Calculated properties

Task: estimate the MACE-MPA-0 (machine-learned potential) result for Nb3HfO8 (Immm).
Answer: arithmetic mean of the Voigt and Reuss shear moduli 79.12 GPa, Young's modulus E in the Hill approximation 212.1 GPa, Γ-point frequency of the computational cell's topmost phonon branch 671.2 cm^-1, total energy with respect to the Cmmm-ordered phase -7.187 meV atom⁻¹, Hill-averaged Poisson ratio 0.341 and polycrystalline longitudinal sound velocity 7.085 km/s

Task: estimate the HSE06 hybrid DFT result for LaYSc₂O₆ (P3m1, #156).
Answer: theoretical band gap 4.97 eV

Q: What does PET-OMat-S (machine-learned potential) give for VHfTaC₃ (P3̄m1, #164) (-0.8% [0001] uniaxial strain)?
A: The strain energy is 0.942 meV atom⁻¹ and the tension-positive uniaxial stress is -3.349 GPa.

Q: What does PET-OMat-S (machine-learned potential) give for WTiO4 (Cmmm) (+1% biaxial strain in the (010) plane) (remark: doubtful: it relaxed to a cell whose proportions differ from the given one's by over 8%)?
A: The cell volume per atom is 11.7 Å3/atom.

Task: estimate the DFT (PBE) result for Mn₃CuAu₂Sn₂ (Amm2, #38) (+2% [100] uniaxial strain).
Answer: a-axis lattice constant 4.594 Å, lattice parameter b 5.910 Å, c lattice constant 10.09 Å, theoretical density 10.42 g cm⁻³, average distance from each atom to its closest neighbor 2.821 Å and shortest Au–neighbor distance in the first coordination shell 2.809 Å

Q: What does DFT (PBEsol) give for CsRbYTlCl₆ (F4̄3m, #216)?
A: The cell volume per atom is 34.9 Å3/atom.

Q: What does DFT-LDA give for RuCoNiSi6 (P3m1)?
A: The cell volume per atom is 13.1 Å3/atom.

Task: estimate the rev-vdW-DF2 result for SnGeSe2 (Pmc21) (-1% uniaxial strain along [100]).
Answer: hole effective mass (harmonic mean over directions) 0.358 m_e, strain energy 0.383 meV atom⁻¹ and tension-positive uniaxial stress -0.447 GPa

Task: estimate the GFN1-xTB (tight binding) result for Ga₃PAs₂ (Cm, #8) (-2.4% [001] uniaxial strain).
Answer: cell volume per atom 23.2 Å3/atom

Q: What does MACE-MPA-0 (machine-learned potential) give for orthorhombic perovskite barium plumbate?
A: The ΔH_f is -1.85 eV atom⁻¹.

Task: estimate the PET-OMat-S (machine-learned potential) result for MoIrSi (F4̄3m, #216).
Answer: polycrystalline longitudinal sound velocity 5.447 km/s, transverse wave speed c_T in a polycrystalline solid 2.489 km/s and elastic-constant Debye temperature T_D 326.5 K

Q: What does GW (G0W0 from PBE) give for rubidium tin bromide (Pm3̄m, #221) (-0.5% (111) biaxial strain)?
A: The theoretical band gap is 1.22 eV.

Q: What does DFT (PBE) give for Ga7NSb6 (R3m)?
A: The ΔH_f is 0.01 eV atom⁻¹.

Task: estimate the DFT (PBE) result for In₂GaPAs₂ (P3m1, #156) (+3% [0001] uniaxial strain).
Answer: strain energy 7.369 meV atom⁻¹ and tension-positive uniaxial stress 2.889 GPa

Task: estimate the PBE+D3 result for 4H-SnS2 (P63mc).
Answer: relative energy E_rel (reference: Fd3̄m structure) -2.95 meV atom⁻¹

Task: estimate the r2SCAN meta-GGA result for Th3Tl5 (Cmcm).
Answer: a-axis lattice constant 10.36 Å, lattice parameter b 8.404 Å, c lattice constant 10.47 Å, theoretical density 12.52 g cm⁻³, average distance from each atom to its closest neighbor 3.166 Å and shortest Th–neighbor distance in the first coordination shell 3.151 Å

Q: What does DFT (PBEsol) give for an atomically thin sheet of YLuCl₆?
A: The minimum optical phonon frequency ω_min at the Γ point (imaginary modes negative) is 54.40 cm^-1.

Q: What does MACE-MPA-0 (machine-learned potential) give for VTaCSi (R3m, #160) ((0001) plane strained biaxially by +2.4%, remaining dimensions unchanged)?
A: The strain energy is 18.29 meV atom⁻¹ and the half-trace of the in-plane stress tensor (compression negative) is 9.053 GPa.

Task: estimate the PBEsol+D3(BJ) result for an atomically thin sheet of Zn₃Pb₂SiCl₁₈.
Answer: ionization energy 7.49 eV

Q: What does PET-OMAD-S (machine-learned potential) give for A-type lanthana (+2.25% (0001) biaxial strain) (remark: doubtful: it relaxed to a cell whose proportions differ from the given one's by over 8%)?
A: The strain energy is 14.55 meV atom⁻¹ and the half-trace of the in-plane stress tensor (compression negative) is 5.616 GPa.

Q: What does r2SCAN meta-GGA give for L12 TiPt₃ (cell parameters taken from VPt₃)?
A: The theoretical band gap is 0.00 eV.

Q: What does HSE06@PBE give for an atomically thin sheet of zirconium(IV) sulfide?
A: The theoretical minimum direct energy gap is 2.861 eV.

Q: What does DFT (PBEsol) give for LuReNiAl (F-43m)?
A: The electronic density of states near the Fermi level (within about 0.2 eV) is 0.798 states/eV per atom.

Task: estimate the mBJ result for B₃N₂P (Imm2, #44) (+1.6% [100] uniaxial strain).
Answer: theoretical minimum direct energy gap 1.899 eV

Task: estimate the HSE06@PBE result for BaPbSn2O6 (Amm2).
Answer: theoretical band gap 2.23 eV

Q: What does DFT (PBE) give for SrFeO₂ (P4/mmm, #123) (cell parameters taken from CaFeO₂)?
A: The electronic density of states near the Fermi level (within about 0.2 eV) is 0.473 states/eV per atom, the Fermi velocity averaged over the Fermi surface is 3.485 10⁵ m/s, the spin polarization around the Fermi energy is -62.31 % and the maximum spin magnetic moment on a single atom is 2.787 Bohr magnetons.
When SrFeO2 (P4/mmm) is measured, the ordered moment is 3.6 μB (for Fe, at 10 K, by neutron diffraction, on a powder).

Task: estimate the PBE+D3(BJ) result for Hf₃ZrS₄Se₄ (P3m1, #156) ((0001) plane strained biaxially by +2.4%, remaining dimensions unchanged).
Answer: average distance from each atom to its closest neighbor 2.599 Å, shortest Hf–neighbor distance in the first coordination shell 2.551 Å and first-shell Hf bond distance (max.) 2.692 Å

Task: estimate the GFN1-xTB (tight binding) result for TiSi₃C₄ (R3m, #160).
Answer: elastic tensor component C13 99.42 GPa, elastic tensor component C33 331.8 GPa, elastic tensor component C44 64.61 GPa and Hill-averaged Poisson ratio 0.291

Q: What does r2SCAN meta-GGA give for Cd2SSe (P-6m2) (-1.2% biaxial strain in the (0001) plane) (remark: without LO-TO splitting)?
A: The highest phonon wavenumber at q = 0 (without LO–TO splitting) is 224 cm^-1.

Q: What does DFT-LDA give for Sc₂InYN₄ (P2/m, #10)?
A: The cell volume per atom is 12.1 Å3/atom.

Task: estimate the PET-MAD-S 1.6 (machine-learned potential) result for Ba₂SbNbSe₆ (P3̄m1, #164) (remark: without LO-TO splitting).
Answer: highest phonon wavenumber at q = 0 (without LO–TO splitting) 259 cm^-1

Task: estimate the DFT (PBE) result for Zn₃S₂Te (I4̄m2, #119).
Answer: ΔH_f -0.65 eV atom⁻¹